scheelite-type ThGeO4 / DFT (PBE) / volume per atom 13.0 Å3/atom; vs experiment: ThGeO4 (I41/amd): volume 14.24 Å³/atom (diffraction)
Li5CoNi2Si4 [P-3m1] / DFT (r2SCAN) / volume per atom 11.9 Å3/atom
SrTiF6 [R3] / PBE0 / volume per atom 16.6 Å3/atom
Hf3Ir2Si3 [Cmcm] / DFT (PBE) / volume per atom 16.4 Å3/atom
LaTeCl [Pnma] / DFT (PBE) / volume per atom 28.8 Å3/atom
HgSe [I4_1/acd] / r²SCAN+rVV10 / volume per atom 27.9 Å3/atom; vs experiment: HgSe (F-43m): volume 27.98 Å³/atom (diffraction)
LaMgAl2 [Cmcm] / DFT (r2SCAN) / volume per atom 23.6 Å3/atom
TlAlF4 [P4/mbm] / DFT (r2SCAN) / volume per atom 13.7 Å3/atom; vs experiment: TlAlF4 (P4/mmm): volume 14.23 Å³/atom (diffraction)
Na2Pd3Tl [P6/mmm] / DFT (r2SCAN) / volume per atom 21.7 Å3/atom
MnSiF6 [R-3] / r²SCAN+U / volume per atom 11.9 Å3/atom
NaAcO2 [C2/c] / DFT (r2SCAN) / volume per atom 18.2 Å3/atom
SrMg5N4 [P-3m1] / DFT (r2SCAN) / volume per atom 12.8 Å3/atom
Ag3TaS4 [I-43m] / DFT (r2SCAN) / volume per atom 19.8 Å3/atom
Rb2PtH4 [I4/mmm] / DFT (r2SCAN) / volume per atom 20.9 Å3/atom
Hf2Ni2Be15 [R-3m] / DFT (r2SCAN) / volume per atom 9.5 Å3/atom
P8O17 [P1] / r²SCAN+D4 / volume per atom 13.4 Å3/atom
ZrPt [Pnma] / DFT (r2SCAN) / volume per atom 19.1 Å3/atom; vs experiment: ZrPt (Pm-3m): volume 18.13 Å³/atom (diffraction)
Rb2V5O10 [P1] / r²SCAN+U / volume per atom 14.8 Å3/atom
NaLiO [P4/nmm] / r²SCANh / volume per atom 9.8 Å3/atom
Li3Ni2In3O8 [F222] / r²SCAN+U / volume per atom 10.3 Å3/atom
Cu2MnO4 [Cmmm] / DFT (r2SCAN) / volume per atom 10.3 Å3/atom
SbNH3Cl5 [P1] / r²SCAN+D4 / volume per atom 21.9 Å3/atom
KCuMnF7 [Imma] / r²SCAN+U / volume per atom 14.1 Å3/atom
LiCuMnTe2 [Fdd2] / DFT (r2SCAN) / volume per atom 24.1 Å3/atom